compound, symmetry, method, mean atomic volume [Å³ per atom], measured
GdHgInNa, "P4/nmm, tetragonal", PET-OMat-S (machine-learned potential), 26, -
NbRh, Pmma, SevenNet-l3i5 (machine-learned potential), 16, volume 15.25 Å³/atom (diffraction)